Computed values

CsCl-type ScRu; r2SCAN meta-GGA; volume 16.3 Å³ per atom [experiment: volume = 16.43 Å³/atom (diffraction)]
orthorhombic Ce2 Cu2 Hg1 (space group Cmmm); r2SCAN meta-GGA; volume 22.9 Å³ per atom